Calculations on SnPb5C4Ge2 [P1] with PET-MAD-S 1.6 (machine-learned potential) yield a modulus of rigidity (Hill average) of 36.68 GPa, a Young's modulus (Voigt–Reuss–Hill average) of 93.53 GPa, a largest normal-mode wavenumber at the simulation cell's Brillouin-zone center of 532.5 cm^-1, a ΔE_mix vs. Imm2 Pb3C2Ge and Imm2 Sn3C2Ge of -0.620 meV atom⁻¹, a Poisson's ratio νH in the Hill approximation of 0.275 and an aggregate compressional wave velocity VP of 3.737 km s⁻¹. With SevenNet-0 (machine-learned potential), we obtain for LiPbBr3 [P21/m] a modulus of rigidity (Hill average) of 2.58 GPa, a Young's modulus (Voigt–Reuss–Hill average) of 6.47 GPa, a largest normal-mode wavenumber at the simulation cell's Brillouin-zone center of 321.7 cm^-1, a Poisson's ratio νH in the Hill approximation of 0.256, an aggregate compressional wave velocity VP of 1.374 km s⁻¹ and a vt (polycrystal) of 0.787 km s⁻¹. With PET-OMAD-S (machine-learned potential), we obtain for Ag2HgPbSe2Te2 [Fmm2] a modulus of rigidity (Hill average) of 8.82 GPa, a Young's modulus (Voigt–Reuss–Hill average) of 24.78 GPa, a Poisson's ratio νH in the Hill approximation of 0.405, an aggregate compressional wave velocity VP of 2.811 km s⁻¹, a vt (polycrystal) of 1.125 km s⁻¹ and a ΘD (elastic) of 120.9 K. With PET-OMat-S (machine-learned potential), we obtain for YV2Ge2 [I4/mmm] a modulus of rigidity (Hill average) of 51.50 GPa, a Young's modulus (Voigt–Reuss–Hill average) of 134.9 GPa, a C11 of 141.2 GPa, a C12 of 113.2 GPa, a C13 of 84.39 GPa and a C33 of 229.4 GPa. With SevenNet-0 (machine-learned potential), we obtain for KRbSe [F-43m] a modulus of rigidity (Hill average) of 5.71 GPa, a Young's modulus (Voigt–Reuss–Hill average) of 15.25 GPa, a C11 of 26.13 GPa, a C12 of 10.16 GPa, a C44 of 4.54 GPa and a Poisson's ratio νH in the Hill approximation of 0.336. With SevenNet-0 (machine-learned potential), we obtain for CsLi2Sb [Pmmn] a modulus of rigidity (Hill average) of 10.58 GPa, a Young's modulus (Voigt–Reuss–Hill average) of 25.49 GPa, a Poisson's ratio νH in the Hill approximation of 0.204, an aggregate compressional wave velocity VP of 2.812 km s⁻¹, a vt (polycrystal) of 1.714 km s⁻¹ and a ΘD (elastic) of 179.5 K. With HISS, we obtain for Ti6Ga2O [P-3m1] (remark: doubtful: the cell is unstable against strain in DFT) a modulus of rigidity (Hill average) of 88.97 GPa, a Young's modulus (Voigt–Reuss–Hill average) of 224.5 GPa, a C11 of 275.2 GPa, a C12 of 124.4 GPa, a C13 of 77.70 GPa and a C33 of 302.9 GPa. With PET-OMAD-S (machine-learned potential), we obtain for In3Al2GaP6 [C2/m] a modulus of rigidity (Hill average) of 49.76 GPa, a Young's modulus (Voigt–Reuss–Hill average) of 125.2 GPa, a largest normal-mode wavenumber at the simulation cell's Brillouin-zone center of 325.3 cm^-1, a ΔE_mix vs. R-3m InAlP2 and R-3m InGaP2 of 0.473 meV atom⁻¹, a Poisson's ratio νH in the Hill approximation of 0.258 and an aggregate compressional wave velocity VP of 5.531 km s⁻¹. With PET-MAD-S 1.6 (machine-learned potential), we obtain for CuGa3Bi2Te2 [P-4m2] a modulus of rigidity (Hill average) of 25.28 GPa, a Young's modulus (Voigt–Reuss–Hill average) of 64.13 GPa, a C11 of 83.79 GPa, a C12 of 18.63 GPa, a C13 of 36.03 GPa and a C33 of 66.44 GPa. Calculations on AuAsO4 [I-4] with PET-MAD-S 1.6 (machine-learned potential) yield a modulus of rigidity (Hill average) of 37.58 GPa, a Young's modulus (Voigt–Reuss–Hill average) of 92.75 GPa, a C11 of 196.6 GPa, a C12 of -35.04 GPa, a C13 of 42.37 GPa and a C33 of 60.69 GPa. With vdW-DF, we obtain for ordered BCl0.5Br2.5 [Pm] a modulus of rigidity (Hill average) of 3.33 GPa, a Young's modulus (Voigt–Reuss–Hill average) of 8.56 GPa and a Poisson's ratio νH in the Hill approximation of 0.284. Calculations on Hf4Ni4AlGaSb2 [I-4] with SevenNet-l3i5 (machine-learned potential) yield a modulus of rigidity (Hill average) of 42.15 GPa, a Young's modulus (Voigt–Reuss–Hill average) of 114.7 GPa, a largest normal-mode wavenumber at the simulation cell's Brillouin-zone center of 250.9 cm^-1, a ΔE_mix vs. I-42d Hf2Ni2AlSb and I-42d Hf2Ni2GaSb of 0.456 meV atom⁻¹, a Poisson's ratio νH in the Hill approximation of 0.360 and an aggregate compressional wave velocity VP of 4.458 km s⁻¹. With DFT-PBEsol, we obtain for In4Ga2As3PSb2 [P1] a modulus of rigidity (Hill average) of 28.33 GPa, a Young's modulus (Voigt–Reuss–Hill average) of 72.59 GPa, a largest normal-mode wavenumber at the simulation cell's Brillouin-zone center of 330.2 cm^-1, a ΔE_mix vs. Cm In2GaAs2Sb and Cm In2GaP2Sb of -1.170 meV atom⁻¹, a Poisson's ratio νH in the Hill approximation of 0.281 and an empirically predicted hardness HV of 4.277 GPa. With PET-OMat-S (machine-learned potential), we obtain for Nb4ZnGeC2 [P-6m2] a modulus of rigidity (Hill average) of 90.38 GPa, a Young's modulus (Voigt–Reuss–Hill average) of 228.8 GPa, a C11 of 285.6 GPa, a C12 of 99.76 GPa, a C13 of 113.9 GPa and a C33 of 240.1 GPa. Calculations on Ni5Sn [Cmmm] with SevenNet-l3i5 (machine-learned potential) yield a modulus of rigidity (Hill average) of 59.59 GPa, a Young's modulus (Voigt–Reuss–Hill average) of 159.6 GPa, a Poisson's ratio νH in the Hill approximation of 0.339, an aggregate compressional wave velocity VP of 5.126 km s⁻¹, a vt (polycrystal) of 2.528 km s⁻¹ and a ΘD (elastic) of 366.7 K. Calculations on Mg3TiIr4 [P4/mmm] with SevenNet-0 (machine-learned potential) yield a modulus of rigidity (Hill average) of 47.96 GPa, a Young's modulus (Voigt–Reuss–Hill average) of 131.3 GPa, a C11 of 251.9 GPa, a C12 of 108.9 GPa, a C13 of 148.1 GPa and a C33 of 190.8 GPa. Calculations on Mg2Zn5S7 [R3m] with PET-OMat-S (machine-learned potential) yield a modulus of rigidity (Hill average) of 28.48 GPa, a Young's modulus (Voigt–Reuss–Hill average) of 74.51 GPa, a C11 of 105.4 GPa, a C12 of 47.65 GPa, a C13 of 38.06 GPa and a C33 of 124.1 GPa. With MACE-MPA-0 (machine-learned potential), we obtain for FeCo2PdN [P4/mmm] a modulus of rigidity (Hill average) of 89.87 GPa, a Young's modulus (Voigt–Reuss–Hill average) of 232.0 GPa, a C11 of 310.7 GPa, a C12 of 130.1 GPa, a C13 of 121.5 GPa and a C33 of 297.9 GPa. With PET-OMAD-S (machine-learned potential), we obtain for TaNb3P3N [Cm] a modulus of rigidity (Hill average) of 118.4 GPa, a Young's modulus (Voigt–Reuss–Hill average) of 298.7 GPa, a largest normal-mode wavenumber at the simulation cell's Brillouin-zone center of 445.9 cm^-1, a ΔE_mix vs. Cm TaNb3P4 and Cm TaNb3N4 of 129.6 meV atom⁻¹, a Poisson's ratio νH in the Hill approximation of 0.262 and an aggregate compressional wave velocity VP of 6.683 km s⁻¹. As measured, Te (P3121) has a Young's modulus of 39 GPa and a longitudinal speed of sound of 2610 m/s. As measured, Te (P3221) has a transverse speed of sound of 1.41 km/s (polycrystal, 98% dense, ultrasonic pulse-echo). As measured, Te (hexagonal, P3121) has a Poisson's ratio of 0.33. As measured, Te (trigonal, P3121) has a shear modulus of 16 GPa and a Debye temperature of 153 K. Calculations on Te (tellurium) [C2] with DFT-PBEsol yield a modulus of rigidity (Hill average) of 23.58 GPa, a Young's modulus (Voigt–Reuss–Hill average) of 58.23 GPa, a Poisson's ratio νH in the Hill approximation of 0.235, an aggregate compressional wave velocity VP of 3.206 km s⁻¹, a vt (polycrystal) of 1.887 km s⁻¹ and a ΘD (elastic) of 196.1 K. With PET-OMAD-S (machine-learned potential), we obtain for Al2Ga3N5 [Imm2] a modulus of rigidity (Hill average) of 105.2 GPa, a Young's modulus (Voigt–Reuss–Hill average) of 265.4 GPa, a Poisson's ratio νH in the Hill approximation of 0.262, an empirically predicted hardness HV of 15.88 GPa, an aggregate compressional wave velocity VP of 8.061 km s⁻¹ and a vt (polycrystal) of 4.576 km s⁻¹. Calculations on Cd2HgZn2Te5 [R3m] with PET-OMAD-S+D3(BJ) (machine-learned potential) yield a modulus of rigidity (Hill average) of 15.71 GPa, a Young's modulus (Voigt–Reuss–Hill average) of 42.47 GPa, a C11 of 68.52 GPa, a C12 of 38.63 GPa, a C13 of 32.79 GPa and a C33 of 85.89 GPa. Calculations on Nb4Ru3Mo2 [P-3m1] with DFT-PBEsol yield a modulus of rigidity (Hill average) of 91.92 GPa, a Young's modulus (Voigt–Reuss–Hill average) of 245.3 GPa, a C11 of 370.2 GPa, a C12 of 186.2 GPa, a C13 of 188.8 GPa and a C33 of 350.6 GPa. Calculations on MgHfRuRh [F-43m] with PET-MAD-S 1.6 (machine-learned potential) yield a modulus of rigidity (Hill average) of 84.01 GPa, a Young's modulus (Voigt–Reuss–Hill average) of 213.4 GPa, a C11 of 287.5 GPa, a C12 of 88.25 GPa, a C44 of 74.95 GPa and a Poisson's ratio νH in the Hill approximation of 0.270.